DFT results

Experiment gives bulk HfO2 (monoclinic, P21/c) a smallest direct gap of 5.61 eV (powder, 300 K, diffuse reflectance).
Q: What does PBE give for a (0 1 0)-oriented m-HfO2 surface (7.8 Å film)?
A: The calculated direct band gap is 1.825 eV.